Calculated properties

We ran PET-MAD-S 1.6 (machine-learned potential) on monoclinic ordered Sc0.5In0.5N (space group C2/m) (-0.5% biaxial strain in the (001) plane) and found that its volume per atom is 11.9 Å³/atom. We ran PBE on cubic Laves phase Mg2La and found that its volume per atom is 28.2 Å³/atom. In experiments on Mg2La (Fd-3m), the volume is 28.27 Å³/atom (diffraction). When tetragonal Pb3Ti2SnO9 (space group P4/mmm) (at 6 GPa) is calculated with PBEsol, the volume per atom is 12.2 Å³/atom. When trigonal MgHg2SeTe2 (space group P3m1) is calculated with LDA, the volume per atom is 31.5 Å³/atom. We ran EAM (force field) on FePtNi6 (space group Pmm2) (+1% biaxial strain in the (010) plane) and found that its volume per atom is 11.3 Å³/atom. We ran SevenNet-l3i5 (machine-learned potential) on orthorhombic Fe2CoNi (space group Pmma) (+1% biaxial strain in the (010) plane) and found that its volume per atom is 11.5 Å³/atom. We ran PBE+D3(BJ) on hexagonal ScB5N6 (space group P-62m) and found that its volume per atom is 9.4 Å³/atom. We ran Tersoff (force field) on monoclinic GeSi2 (space group Cm) (+2% uniaxial strain along [100]) and found that its volume per atom is 21.1 Å³/atom. We ran PBE on monoclinic HfWO4 (space group P21) (-1.5% biaxial strain in the (001) plane) and found that its volume per atom is 11.0 Å³/atom. We ran PET-OMat-S (machine-learned potential) on Ge2Ga2Te5 (space group Cm) and found that its volume per atom is 29.3 Å³/atom. When Pb2ZrTiO6 (space group Pmm2) is calculated with LDA, the volume per atom is 13.2 Å³/atom. When rhombohedral Al4HfZrC5 (space group R3m) is calculated with PET-MAD-S 1.6 (machine-learned potential), the volume per atom is 11.9 Å³/atom. When tetragonal ordered BaZr0.5Ti0.5O3 (space group P4/mmm) is calculated with PBEsol, the volume per atom is 13.7 Å³/atom. When trigonal Ga2AlAs3 (space group P3m1) is calculated with PBEsol, the volume per atom is 22.8 Å³/atom. When MnP-type PtSi is calculated with PBE, the volume per atom is 15.4 Å³/atom. Measurements on it find a volume of 14.95 Å³/atom (diffraction). We ran r2SCAN on trigonal GaAl2B3P6 (space group P3m1) and found that its volume per atom is 15.9 Å³/atom. We ran r2SCAN on rhombohedral ordered Sc0.4Al0.2Ga0.4N (space group R3m) and found that its volume per atom is 10.0 Å³/atom. We ran PBE+D3(BJ) on monoclinic ordered Sb2S1.5Se1.5 (space group P2/m) and found that its volume per atom is 25.7 Å³/atom. We ran MACE-MPA-0 (machine-learned potential) on hexagonal antiperovskite Ba3NBi and found that its volume per atom is 35.8 Å³/atom. We ran PBE on NbO2 (space group I41/amd) (-1.5% biaxial strain in the (001) plane) and found that its volume per atom is 11.8 Å³/atom. Measurements on unstrained NbO2 (I41/a) find a volume of 11.68 Å³/atom (diffraction). We ran GFN1-xTB (tight binding) on hexagonal Co2Si (space group P63/mmc) (at 4 GPa) and found that its volume per atom is 10.7 Å³/atom. When Co2Si (Pnma) at ambient pressure is measured, the volume is 10.89 Å³/atom (diffraction). We ran LDA on orthorhombic Sn2CGe (space group Pmn21) (at 1 GPa) and found that its volume per atom is 20.2 Å³/atom. We ran LDA on NiAs-type MoN (space group P63/mmc) and found that its volume per atom is 9.6 Å³/atom. When MoN (P63mc) is measured, the volume is 10.01 Å³/atom (diffraction). We ran LDA on rhombohedral TlInP2 (space group R3m) and found that its volume per atom is 26.0 Å³/atom.